At the DFT (PBE) level, a sheet of MoSe2 (+2% uniaxial strain in its plane, at right angles to a shortest lattice vector) (remark: without LO-TO splitting) shows a highest Γ-point phonon frequency of 339 1/cm.
At the DFT (PBE) level, SnPbGe2 (R3m) (+0.5% uniaxial strain along [0001]) shows a mean atomic volume of 31.6 Å3/atom.
At the LDA (VWN) level, TiVC2 (#74) (remark: doubtful: it includes the strain energy of another functional's geometry) shows an E − E(R-3m ordering) of 12.81 meV per atom.
At the PET-MAD-S 1.6 (machine-learned potential) level, Li4AsH (#88) shows an elastic tensor component C44 of 24.31 GPa, a polycrystalline Poisson's ratio ν (Hill average) of 0.269, an isotropic aggregate V_P of 5.021 km s⁻¹, a S-wave velocity of the polycrystalline material of 2.824 km s⁻¹ and a Debye temperature Θ_D from the average sound velocity of 377.2 K.
According to optB88-vdW, CrMoN2 (#166) (remark: not the ground state) has a N(E) within ~0.2 eV of E_F of 0.554 states/eV per atom, a ⟨v_F⟩ of 3.919 10⁵ m/s, a spin polarization near E_F of 36.95 % and a maximum site-projected spin moment of 2.567 μB.
At the DFT (r2SCAN) level, Cu2FeSe3 (P-6m2) (remark: not the ground state; doubtful: it includes the strain energy of another functional's geometry) shows a ΔE_f of -0.11 eV/atom.
At the DFT (r2SCAN) level, HfZrGe2O8 (P2) (+3.38% shear strain between [010] and [001]) shows an average distance from each atom to its closest neighbor of 1.913 Å, a shortest Hf–neighbor distance in the first coordination shell of 2.014 Å and a maximum first-shell bond length around hafnium of 2.203 Å.
At the DFT (PBE) level, MgS (#225) (on the lattice of MgSe) (remark: without LO-TO splitting) shows a highest Γ-point phonon frequency of 105 1/cm. In the lab, unstrained MgS (Fm-3m) shows a highest zone-centre phonon of 240 cm⁻¹ (infrared spectroscopy).
According to PBE+D4, ordered GaTe0.75Se0.25 (#164) (P-3m1 order with 0% unlike pairs) has a theoretical E_gap of 0.45 eV.
At the DFT (PBEsol) level, Nb2ZrO6 (Immm) (-0.75% biaxial strain in the (001) plane) shows a N(E) within ~0.2 eV of E_F of 0.989 states/eV per atom.
At the HSE06@PBE level, In2Ga2SSe3 (#156) (+2% biaxial strain in the (0001) plane, other dimensions held) shows a theoretical direct band gap of 0.975 eV.
At the DFT (PBEsol) level, an isolated sheet of SnPt3Se8 shows a m_e* of 0.43 m_e.
At the DFT (PBEsol) level, Y3Sc2Al3N8 (Cm) shows a hole conductivity effective mass (directional harmonic mean) of 0.459 m_e.
According to DFT (PBE), hcp In has a N(E) within ~0.2 eV of E_F of 0.475 states/eV per atom, a ⟨v_F⟩ of 13.35 10⁵ m/s, a Hill shear modulus of 2.77 GPa, a Young's modulus (Voigt–Reuss–Hill average) of 8.10 GPa, an elastic tensor component C11 of 34.52 GPa and an elastic tensor component C12 of 32.24 GPa. In experiments on In (A6, I4/mmm), the shear modulus is 3.68 GPa. In experiments on In (I4/mmm), the Young's modulus is 11 GPa (293 K).
According to rVV10, NbSeTe (P-6m2) (P-6m2 order with 35% unlike pairs) (remark: doubtful) has a N(E) within ~0.4 eV of E_F of 0.806 states/eV per atom.
According to MACE-MPA-0 (machine-learned potential), an isolated sheet of PdTa2S3Se3 (+2.4% uniaxial strain in its plane, at right angles to a shortest lattice vector) has an energy difference ΔE with respect to the unstrained lattice of 5.254 meV per atom and a 2D uniaxial stress σ (positive in tension) of 1.991 N/m.
At the PET-OMat-S+D3(BJ) (machine-learned potential) level, HfSSe (P3m1) shows a ΔE_f of -1.52 eV/atom.
At the PET-OMat-S (machine-learned potential) level, ordered In0.75Ga0.25Sb (#160) shows a Hill shear modulus of 17.94 GPa, a Young's modulus (Voigt–Reuss–Hill average) of 46.56 GPa, an elastic tensor component C11 of 65.71 GPa, an elastic tensor component C12 of 27.29 GPa, an elastic tensor component C13 of 21.01 GPa and an elastic tensor component C33 of 75.05 GPa.
At the DFT (PBEsol) level, Sc2AlN3 (#71) (+1% biaxial strain in the (001) plane) shows a mean atomic volume of 10.4 Å3/atom.
At the DFT (PBEsol) level, MoV3Se8 (#12) (-0.8% biaxial strain in the (001) plane) shows an a of 10.75 Å, a b-axis lattice constant of 6.521 Å, a c of 6.250 Å, a mass density of 6.673 g/cm3, an average distance from each atom to its closest neighbor of 2.455 Å and a shortest Se–neighbor distance in the first coordination shell of 2.443 Å.
At the DFT (PBE) level, Pb2MoWO8 (#82) (-3% uniaxial strain along [110]) shows a mean atomic volume of 15.6 Å3/atom.
According to DFT (PBEsol), ordered GeS0.5Se0.5 (#166) has a ΔE_f of -0.25 eV/atom.
According to revPBE+U+D4, Mg2ZnO3 (#164) (+2% biaxial strain in the (0001) plane) has a mean atomic volume of 11.6 Å3/atom.
According to DFT (PBEsol), an isolated sheet of WTe2 has an E_vac − E_VBM of 4.76 eV.
At the DFT (PBE) level, SnSi2O6 (#5) (-2.4% biaxial strain in the (010) plane) shows a maximum first-shell bond length around silicon of 1.652 Å and a strain perpendicular to the (010) plane of 0.821 %.
At the r2SCAN+D3(BJ) level, NaCl-type LaO shows a N(E) within ~0.2 eV of E_F of 0.484 states/eV per atom and a ⟨v_F⟩ of 7.293 10⁵ m/s.
According to SCAN, WNbC2 (#166) has a N(E) within ~0.2 eV of E_F of 0.423 states/eV per atom.
At the PBE+D3(BJ) level, VBrCl (Cm) (+0.5% uniaxial strain along [100]) shows a maximum first-shell bond length around bromine of 2.594 Å and a mean transverse normal strain of -0.102 %.
At the DFT (r2SCAN) level, chalcopyrite BeSnAs2 (I-42d) (+1% uniaxial strain along [110]) shows a mean atomic volume of 22.4 Å3/atom.
According to MACE-MPA-0+D3(BJ) (machine-learned potential), Ga8SnGeO16 (#2) (-2% biaxial strain in the (010) plane) has a mean atomic volume of 11.3 Å3/atom.
At the WC level, Nb3VO8 (#21) shows a ΔE_f of -2.69 eV/atom.
At the DFT (r2SCAN) level, Sn2SbVO6 (Pmm2) shows a magnetic moment of 0.08 μ_B/atom.